* CoCl2·2H2O (#71): DFT-PBE magnetic moment 0.00 μB per atom; vs measured: CoH4(ClO)2 (C2/m): saturation moment per atom = 0.3333 μB (in a saturating field, 4 K, magnetization)
* Ca2PdCuAs2 (P-6m2): DFT-r2SCAN magnetic moment 0.00 μB per atom
* MgZr3Nb6 (P4/mmm): DFT-r2SCAN magnetic moment 0.00 μB per atom
* BaCoF4 (#88): PBE+U magnetic moment 0.00 μB per atom
* As2K2Pt (#63): DFT-PBE magnetic moment 0.00 μB per atom
* Ca3CrN3 (R-3): DFT-r2SCAN magnetic moment 0.00 μB per atom
* Ti5Ge2C3 (R-3m): DFT-PBE magnetic moment 0.00 μB per atom
* LaAg2BS4 (I-42m): DFT-r2SCAN magnetic moment 0.00 μB per atom
* pyrite-type ZnSe2 (Pa-3): r2SCANh magnetic moment 0.00 μB per atom
* CsOsO3F3 (R3): r2SCAN+rVV10 magnetic moment 0.00 μB per atom
* CsFSSr (#129): DFT-r2SCAN magnetic moment 0.00 μB per atom
* Al5Li2Ti3 (#51): DFT-r2SCAN magnetic moment 0.00 μB per atom